Computed values

HfSi$_{3}$C$_{4}$ in P$\bar{4}$m2 was studied in hybrid DFT (HSE06), where its theoretical band gap equals 1.41 eV.

Within DFT-LDA, NbRh$_{3}$Ge$_{2}$ in P4/mmm is found to have a theoretical band gap of 0.00 eV.

Within DFT (r2SCAN), CoNiGe$_{4}$ in R$\bar{3}$m (at 5 GPa) is found to have a theoretical band gap of 0.00 eV.

Within HSE03, Ga$_{4}$NAs$_{3}$ in Pmm2 is found to have a theoretical band gap of 0.00 eV.

Within HSE03, BaSr4Mg in P4/mmm is found to have a theoretical band gap of 0.00 eV.

Within r2SCAN+rVV10, SnBrI in C2/m (on the lattice of PbBrI) is found to have a theoretical band gap of 2.03 eV.

Ta$_{2}$Mn in I4/mcm was studied in PBEsol+DMFT, where its theoretical band gap equals 0.00 eV.

LaY2Cu in P4mm was studied in WC, where its theoretical band gap equals 0.00 eV.

NaLi$_{2}$P in Fm$\bar{3}$m was studied in DFT-LDA, where its theoretical band gap equals 1.25 eV.

BaMn$_{2}$Sb$_{2}$ in I4/mmm (+3% uniaxial strain along [100]) was studied in hybrid DFT (HSE06) (remark: not the ground state), where its theoretical band gap equals 0.00 eV. In the lab, unstrained BaMn2Sb2 (tetragonal ThCr2Si2-type, I4/mmm) shows a band gap of 0.41 eV (four-probe electrical resistivity).

Lu4S4TeSe in C2/m was studied in HLE17, where its theoretical band gap equals 2.67 eV.

Within DFT-LDA, CdIn$_{2}$S$_{4}$ in I$\bar{4}$2m is found to have a theoretical band gap of 1.11 eV. In experiments on CdIn2S4 (spinel, Fd-3m), the band gap is 2.3 eV.

Hf2CoP in Amm2 was studied in DFT (PBEsol), where its theoretical band gap equals 0.00 eV.

Within hybrid DFT (HSE06), ordered InAs$_{0.8}$P$_{0.2}$ in Imm2 is found to have a theoretical band gap of 0.53 eV.

Cs$_{3}$SeO$_{4}$H in P$\bar{4}$3m (on the lattice of Cs3SO4H) was studied in mBEEF, where its theoretical band gap equals 2.28 eV.

Within DFT (PBEsol), NiZnSi in Pmmm (on the lattice of NiZnGa) is found to have a theoretical band gap of 0.00 eV.